Simulation summary

Formula & Symmetry & Case & Method & Result & experiment \\
\hline
orthorhombic Lu2Mg5S8 & Immm, No. 71 & - & r2SCAN & net spin moment 0.00 μ_B/atom & - \\
AuCu3-type UGe3 & - & - & PBE & V/N 18.6 Å³ per atom & volume 18.60 Å³/atom (diffraction) \\
monoclinic LaH2S2I & P21/m, No. 11 & - & HSE06 & calculated minimum vertical gap between the valence and conduction bands 3.40 eV & - \\
BaTe2 & Pa-3 & - & r2SCAN & calculated density 4.60 g/cm³; atomisation energy per atom 3.49 eV atom⁻¹ & - \\
Cr2PtAu & P4/mmm & - & PBE & enthalpy of formation -0.12 eV atom⁻¹ & - \\
cubic MgInBr3 & Pm-3m, No. 221 & - & HSE06 & calculated bandgap 3.94 eV & - \\
hexagonal ThIr2B2 & P6222, No. 180 & - & r2SCAN & enthalpy of formation -0.77 eV atom⁻¹ & - \\
rhombohedral Rb2Be2O3 & R-3c, No. 167 & - & r2SCAN+rVV10 & V/N 15.4 Å³ per atom & - \\
Cs3Br & Pm-3m & no spin & r2SCAN+rVV10 & V/N 92.1 Å³ per atom & - \\
triclinic BaFeAlSe4 & P-1, No. 2 & - & r2SCAN+rVV10 & highest magnetic moment on any atom 3.44 Bohr magnetons; volume magnetization μ_0M 0.00 T; ferromagnetic stabilization energy relative to the lowest competing magnetic order -251 meV per magnetic atom & - \\
wurtzite manganese monotelluride & P63mc, No. 186 & - & r2SCAN+rVV10 & highest magnetic moment on any atom 4.34 Bohr magnetons; volume magnetization μ_0M 0.00 T; ferromagnetic stabilization energy relative to the lowest competing magnetic order -100 meV per magnetic atom & MnTe (hexagonal NiAs type, P63/mmc): ordered moment 4.8 μB (for Mn, neutron diffraction) \\
orthorhombic NbNi2Rh & Pmmn, No. 59 & - & r2SCAN & V/N 12.9 Å³ per atom & - \\
trigonal MnTcBr6 & P312, No. 149 & - & r2SCAN+U & highest magnetic moment on any atom 4.52 Bohr magnetons; volume magnetization μ_0M 0.00 T; ferromagnetic stabilization energy relative to the lowest competing magnetic order -14 meV per magnetic atom & - \\
monoclinic SrScCl5 & P21/c, No. 14 & - & r2SCAN & calculated density 2.62 g/cm³; energy relative to the most stable decomposition products 14 meV per atom; atomisation energy per atom 4.37 eV atom⁻¹ & - \\
orthorhombic Cr2SeSI2 & Imm2, No. 44 & - & r2SCAN+rVV10 & enthalpy of formation -0.77 eV atom⁻¹ & - \\
orthorhombic Rb2TiO3 (rubidium metatitanate) & Cmcm, No. 63 & - & derived from G0W0 with the Bethe-Salpeter equation (from r2SCAN) & calculated abs(E_g,opt − 3.9 eV) 0.60 eV & - \\
tetragonal YIr2Si2 & P4/nmm, No. 129 & compare: structure & PBEsol & volume V from the PBE functional revised for solids (PBEsol) 16.35 Å³ per atom; PBEsol formation enthalpy ΔH_f at 0 K -1.099 eV atom⁻¹ & volume 16.12 Å³/atom (293 K, diffraction) \\
cubic K2WSe4 (potassium tetraselenotungstate) & Fd-3m, No. 227 & - & HSE06 & calculated minimum vertical gap between the valence and conduction bands 3.07 eV & - \\
tetragonal BaHgSe2 & I4/mcm, No. 140 & - & r2SCAN+rVV10 & enthalpy of formation -1.32 eV atom⁻¹ & - \\
tetragonal ZnV2O6 (zinc metavanadate) & I4/mmm, No. 139 & - & r2SCAN & calculated density 1.80 g/cm³; atomisation energy per atom 5.40 eV atom⁻¹ & ZnV2O6 (C2): density 4350 kg/m³, or 4.35 g/cm³ \\
trigonal LaSnSbO6 & P312, No. 149 & - & r2SCAN & enthalpy of formation -2.35 eV atom⁻¹ & - \\
hexagonal MnCoBe4 & P63mc, No. 186 & - & r2SCAN & highest magnetic moment on any atom 3.13 Bohr magnetons; volume magnetization μ_0M 0.90 T; magnitude of the spin polarisation P at the Fermi energy 34 %; ferromagnetic stabilization energy relative to the lowest competing magnetic order 140 meV per magnetic atom & - \\
cubic Ir2Si & Fm-3m, No. 225 & - & r2SCAN & rigidity modulus 68 GPa; E 189 GPa & - \\
monoclinic PbCuBS3 & C2/m, No. 12 & - & r2SCAN & enthalpy of formation -0.48 eV atom⁻¹ & - \\